DFT results

When tetragonal ordered TaW0.5Mo0.5 [P4/mmm, #123] is calculated with PBEsol (remark: without LO-TO splitting), the highest Γ-point phonon frequency is 240 cm-1.
We ran PBEsol on trigonal Cd3Mg3Se2Te4 [P3m1, #156] (+1% isotropic strain within the (0001) plane) and found that its volume per atom is 31.7 A^3/atom.
We ran HSE06 on orthorhombic ZnMg4Ag [Cmmm, #65] and found that its K0 is 47 GPa.
When rhombohedral InTi2S [R3m, #160] is calculated with RPA@r2SCAN, the enthalpy of formation is -0.85 eV per atom.
We ran rev-vdW-DF2 on trigonal TaZr2C3 [P-3m1, #164] and found that its density of states within about 0.2 eV of the Fermi energy is 0.253 states/eV per atom.
When rock-salt SrO [Fm-3m] (+3.6% shear strain between [001] and [110]) is calculated with WC, the lowest zone-center optical phonon frequency (negative if imaginary) is 219.8 cm-1.
We ran BEEF-vdW on hexagonal ZrCaB4 [P6/mmm, #191] and found that its density of states within about 0.2 eV of the Fermi energy is 0.281 states/eV per atom.
When orthorhombic AlPd2Ba [Pmmn, #59] is calculated with r2SCAN, the room-temperature resistivity is 16.0 micro-ohm cm.
We ran r2SCAN on cubic AlNaFr2F6 [Fm-3m, #225] and found that its enthalpy of formation is -3.37 eV per atom.
We ran r2SCAN on rhombohedral RhAlF6 [R-3, #148] and found that its electron band mass is 4.84 mₑ.
We ran vdW-DF-cx on rhombohedral YRbSTe [R3m, #160] and found that its enthalpy of formation is -1.70 eV per atom.
We ran PBEsol on WC-type MoP and found that its volume per atom is 14.1 A^3/atom. Experiment gives MoP (P-6m2) a volume of 14.35 Å³/atom (diffraction).
We ran PBEsol on tetragonal Nb2HfN [P4/nmm, #129] and found that its K0 is 210 GPa.
When tetragonal PbHg2GeP4 [I-4, #82] is calculated with r2SCAN, the lowest zone-center optical phonon frequency (negative if imaginary) is 34.67 cm-1.
When orthorhombic PdY [Cmcm, #63] (under uniaxial strain of +2.4% in the [010] direction, other dimensions fixed) is calculated with HSE06, the calculated band gap is 0.00 eV.
We ran r2SCAN+D3(BJ) on trigonal VBrCl [P3m1, #156] (remark: not the ground state) and found that its largest on-site spin moment is 2.650 μB.